Computed values

* FeNiB$_2$ [Pmn2$_1$, orthorhombic], uniaxial [100] strain of +0.75%: CHGNet 0.3.0 (machine-learned potential) mean atomic volume 8.0 Å3/atom
* Bi$_3$AlO$_6$ [R3, rhombohedral], ε$_{biax}$ = +3% in the (0001) plane, all other strains zero: PET-OMAD-S+D3(BJ) (machine-learned potential) elastic strain energy 23.98 meV/atom, mean biaxial stress (tension positive) 8.563 GPa
* beta-GaSe, [1$\bar{1}$00], [0001] shear strain component = +2.25%: DFT-LDA calculated min. direct gap 0.812 eV; vs experiment: unstrained GaSe (P63/mmc): smallest direct gap 1.97 eV (powder, diffuse reflectance)
* wurtzite InAs [P6$_3$mc, hexagonal]: PBE+D3 (remark: doubtful) Hill-averaged shear modulus G$_H$ 23.41 GPa, VRH-averaged elastic modulus E 61.22 GPa, elastic stiffness constant C$_{11}$ 85.80 GPa, elastic stiffness constant C$_{12}$ 43.20 GPa, elastic stiffness constant C$_{13}$ 28.12 GPa, elastic stiffness constant C$_{33}$ 107.0 GPa; vs experiment: InAs (F-43m): shear modulus 30.5 GPa (isotropic average), Young's modulus 74 GPa
* Mn$_5$FeGe$_2$ [Amm2, orthorhombic], [100], [010] shear strain component = +4.5%: DFT (PBEsol) electronic density of states near the Fermi level (within about 0.2 eV) 0.843 states/eV per atom, spin polarisation near the Fermi level 22.67 %, largest on-site spin moment 1.609 μB, elastic strain energy 5.516 meV/atom, shear component of the stress tensor 3.341 GPa
* ordered Si$_{0.5}$Ge$_{0.25}$Sn$_{0.25}$ [Pm, monoclinic], +1.5% (010) biaxial strain: DFT (PBE) longest Si bond length in the first coordination shell 2.684 Å, strain along the (010) plane normal -0.695 %
* HfCo2P12 [C2/c]: DFT (PBE) largest on-site spin moment 0.000 μB
* SnGeHfSiO$_8$ [Imm2, orthorhombic]: DFT (PBEsol) B$_0$ 231 GPa
* ordered W$_{0.5}$Mo$_{0.5}$SSe [P$\bar{6}$m2, hexagonal], ε = +1% along [1$\bar{1}$00], all other strain components zero: GFN1-xTB (tight binding) (remark: doubtful: it relaxed to a cell whose proportions differ from the given one's by over 8%) effective mass of electrons 0.82 m_e
* Sm$_2$HfMn$_{16}$ [R3m, rhombohedral]: DFT (PBE) E$_{form}$ 0.06 eV per atom
* ordered SnS$_{0.5}$Se$_{0.5}$ [Pmn2$_1$, orthorhombic]: rev-vdW-DF2 E$_{form}$ -0.53 eV per atom
* hcp Ni, uniaxial [1$\bar{1}$00] strain of -0.8%: DFT (PBEsol) min. optical phonon freq. at Γ (imag. as negative) 139.4 cm^-1
* ferroelectric NaNO$_2$, [001], [100] shear strain component = +1.5%: DFT (PBEsol) static dielectric constant ε$_0$ 5.0; vs experiment: unstrained NaNO2 (Imm2): static permittivity 8
* Hg$_2$Sb$_2$Te$_5$ [P$\bar{3}$m1, trigonal], +1% (0001) biaxial strain: PBE+D3(BJ) mean atomic volume 29.8 Å3/atom
* FeCoMn$_4$O$_8$ [F$\bar{4}$3m, cubic]: PBE+U lattice constant a 8.585 Å
* Ni$_3$Sn$_4$ [C2/m, monoclinic]: DFT (PBEsol) lattice constant a 12.12 Å, lattice constant b 4.034 Å, lattice parameter c 5.188 Å, theoretical density 8.838 g/cm^3, average nearest-neighbor distance ⟨d$_{NN}$⟩ 2.570 Å, β angle of the conventional unit cell 105.3 °; vs experiment: a = 12.214, b = 4.06, c = 5.219 Å (diffraction, on the paper's own axes), density 8.65 g/cm³ (298 K)